Computed values

| Crystal | Space group | Case | Functional | Remark | Result | experiment |
|---|---|---|---|---|---|---|
| orthorhombic titanium vanadium oxide TiVO4 | Pmc21 | - | HSEsol | - | net magnetization 0.2 μB/atom | - |
| orthorhombic scandium niobium silicide ScNbSi4 | Amm2 | (010) surface plane, 7.3 Å film | PBE | - | surface formation energy 1.7 J m-2 | - |
| monoclinic sodium ferrite (NaFeO2) | C2/m | silver-on-sodium substitution, 1 in 8 | PBEsol | doubtful: the moment doesn't fit the electron count, so bands are partly filled on this k-mesh | M_tot per cell 0.667 μB; maximum local spin moment 3.735 μB | - |
| W2MoSi6 | C222 | (001) surface, 19.8 Å film | LDA | - | work function Φ 4.4 eV | - |
| orthorhombic magnesium lead sulfide MgPbS2 | Pmmn | (010) surface plane, 17.1 Å film | PBEsol | - | ionisation energy 4.5 eV | - |
| rhombohedral thallium bismuth sulfide (TlBiS2) | R-3m | (11-20) surface plane, 8.3 Å film | PBE | - | conduction band minimum below the vacuum level 3.2 eV | - |
| orthorhombic ordered W0.2Mo0.8 | Fmmm | - | MACE-MPA-0 (machine-learned potential) | - | formation energy per atom 0.0 eV per atom | - |
| cubic Y2O3 | Ia-3 | La substituting for Y (site 2 of 2), 1 in 16 | PBE | - | calculated largest spacing between adjacent energy levels near the Fermi level 4.141 eV; calculated energy gap between occupied and unoccupied states 4.141 eV | undoped Y2O3 (Ia-3): band gap 5.6 eV (approximate) |
| perovskite barium zirconium sulfide | - | (001) surface plane, 10.5 Å film | HSE06 | doubtful: a label or description may not fit the structure that was computed | calculated Eg (direct) 1.835 eV | bulk BaZrS3 (Pnma): band gap 1.92 eV (single crystal, 295 K, band-to-band photoluminescence) |
| trigonal Sn2GeSeTe2 | P3m1 | antimony-on-tellurium substitution (next to 3 Ge and 3 Sn), 1 in 8 | PBE | doubtful: it includes the strain energy of another functional's geometry | ΔE_sub 0.7 eV | - |
| HfGeSi2O8 | Pmm2 | neutral H interstitial, 24-atom cell, from the pure elements | MACE-MPA-0 (machine-learned potential) | - | E_f 0.3 eV | - |
| hexagonal vanadium tantalum selenide VTaSe4 | P-6m2 | neutral selenium vacancy (next to 3 V), under -0.8% of biaxial strain in the (0001) plane, 24-atom cell, from the pure elements | PBE | doubtful: it includes the strain energy of another functional's geometry | E_f 1.5 eV | - |
| cubic ruthenium (Ru) | Fm-3m | - | PBE | - | cell parameter a 3.810 Å | - |
| rutile (titanium dioxide) | - | - | HSE06 | - | calculated largest spacing between adjacent energy levels near the Fermi level 3.385 eV; calculated energy gap between occupied and unoccupied states 3.385 eV | band gap 3.0 eV (rutile, direct) |
| bcc potassium | - | (001) surface plane, 10.4 Å film | r2SCAN | doubtful: the k-mesh, or the interpolation on it, may be too coarse | density of electronic states g(E) within roughly 0.2 eV on either side of the Fermi level 1.025 states/eV per atom | - |
| trigonal intermetallic Au2Cu2In3Sn | P3m1 | - | LDA | - | density of electronic states g(E) within roughly 0.4 eV on either side of the Fermi level 0.392 states/eV per atom | - |